First-principles data

olivine-type Ca$_{2}$SiSe$_{4}$, temperature: 300
functional: PBEsol
largest eigenvalue of the κ$_{l}$ tensor at 300 K (Peierls–Boltzmann equation, DFT-PBEsol): 2.33 W/(m K)
average κ$_{L}$ at 300 K without isotope scattering (PBEsol, phonon BTE): 1.74 W/(m K)
4ph share of the total scattering rate of heat-carrying phonons in a PBEsol phonon BTE calculation at 300 K: 12.0 %
thermal-conductivity-weighted median phonon mean free path Λ$_{50}$ at 300 K (Boltzmann transport, PBEsol): 19.9 nm
lattice thermal conductivity along the a axis at 300 K from the Boltzmann transport equation with the PBEsol functional: 1.06 W/(m K)
κ$_{ph}$,b (300 K, PBEsol BTE): 1.71 W/(m K)

defect chalcopyrite zinc aluminum telluride, temperature: 300, grain: 20
functional: PBEsol
largest eigenvalue of the κ$_{l}$ tensor at 300 K (Peierls–Boltzmann equation, DFT-PBEsol): 4.71 W/(m K)
average κ$_{L}$ at 300 K without isotope scattering (PBEsol, phonon BTE): 4.68 W/(m K)
4ph share of the total scattering rate of heat-carrying phonons in a PBEsol phonon BTE calculation at 300 K: 9.0 %
thermal-conductivity-weighted median phonon mean free path Λ$_{50}$ at 300 K (Boltzmann transport, PBEsol): 70.5 nm
lattice thermal conductivity along the a axis at 300 K from the Boltzmann transport equation with the PBEsol functional: 4.50 W/(m K)
κ$_{ph}$,b (300 K, PBEsol BTE): 4.50 W/(m K)

Mg3HgTe4 (P-43m), temperature: 300
functional: PBEsol
largest eigenvalue of the κ$_{l}$ tensor at 300 K (Peierls–Boltzmann equation, DFT-PBEsol): 2.20 W/(m K)
average κ$_{L}$ at 300 K without isotope scattering (PBEsol, phonon BTE): 2.23 W/(m K)
4ph share of the total scattering rate of heat-carrying phonons in a PBEsol phonon BTE calculation at 300 K: 25.2 %
thermal-conductivity-weighted median phonon mean free path Λ$_{50}$ at 300 K (Boltzmann transport, PBEsol): 27.1 nm
lattice thermal conductivity along the a axis at 300 K from the Boltzmann transport equation with the PBEsol functional: 2.20 W/(m K)
κ$_{ph}$,b (300 K, PBEsol BTE): 2.20 W/(m K)

rutile germanium(IV) oxide (P4$_{2}$/mnm), temperature: 300
functional: PBEsol
largest eigenvalue of the κ$_{l}$ tensor at 300 K (Peierls–Boltzmann equation, DFT-PBEsol): 55.30 W/(m K)
average κ$_{L}$ at 300 K without isotope scattering (PBEsol, phonon BTE): 43.37 W/(m K)
4ph share of the total scattering rate of heat-carrying phonons in a PBEsol phonon BTE calculation at 300 K: 3.2 %
thermal-conductivity-weighted median phonon mean free path Λ$_{50}$ at 300 K (Boltzmann transport, PBEsol): 55.8 nm
lattice thermal conductivity along the a axis at 300 K from the Boltzmann transport equation with the PBEsol functional: 34.06 W/(m K)
κ$_{ph}$,b (300 K, PBEsol BTE): 34.06 W/(m K)
measured: GeO2 (P42/mnm): thermal conductivity 52.9 W/(m K) (film, 1100 nm, along c, 300 K, time-domain thermoreflectance)

rutile tin(IV) oxide (P4$_{2}$/mnm), temperature: 300
functional: PBEsol
largest eigenvalue of the κ$_{l}$ tensor at 300 K (Peierls–Boltzmann equation, DFT-PBEsol): 49.94 W/(m K)
average κ$_{L}$ at 300 K without isotope scattering (PBEsol, phonon BTE): 40.27 W/(m K)
4ph share of the total scattering rate of heat-carrying phonons in a PBEsol phonon BTE calculation at 300 K: 5.8 %
thermal-conductivity-weighted median phonon mean free path Λ$_{50}$ at 300 K (Boltzmann transport, PBEsol): 69.3 nm
lattice thermal conductivity along the a axis at 300 K from the Boltzmann transport equation with the PBEsol functional: 32.43 W/(m K)
κ$_{ph}$,b (300 K, PBEsol BTE): 32.43 W/(m K)
measured: thermal conductivity 55 W/(m K) (rutile, in the basal plane)

chalcopyrite magnesium silicon arsenide, temperature: 300
functional: PBEsol
largest eigenvalue of the κ$_{l}$ tensor at 300 K (Peierls–Boltzmann equation, DFT-PBEsol): 11.69 W/(m K)
average κ$_{L}$ at 300 K without isotope scattering (PBEsol, phonon BTE): 11.52 W/(m K)
4ph share of the total scattering rate of heat-carrying phonons in a PBEsol phonon BTE calculation at 300 K: 12.9 %
thermal-conductivity-weighted median phonon mean free path Λ$_{50}$ at 300 K (Boltzmann transport, PBEsol): 128.5 nm
lattice thermal conductivity along the a axis at 300 K from the Boltzmann transport equation with the PBEsol functional: 11.69 W/(m K)
κ$_{ph}$,b (300 K, PBEsol BTE): 11.69 W/(m K)

Sr3TaAs3O (Pnma), temperature: 300
functional: PBEsol
largest eigenvalue of the κ$_{l}$ tensor at 300 K (Peierls–Boltzmann equation, DFT-PBEsol): 3.92 W/(m K)
average κ$_{L}$ at 300 K without isotope scattering (PBEsol, phonon BTE): 3.11 W/(m K)
4ph share of the total scattering rate of heat-carrying phonons in a PBEsol phonon BTE calculation at 300 K: 6.7 %
thermal-conductivity-weighted median phonon mean free path Λ$_{50}$ at 300 K (Boltzmann transport, PBEsol): 30.2 nm
lattice thermal conductivity along the a axis at 300 K from the Boltzmann transport equation with the PBEsol functional: 3.92 W/(m K)
κ$_{ph}$,b (300 K, PBEsol BTE): 3.67 W/(m K)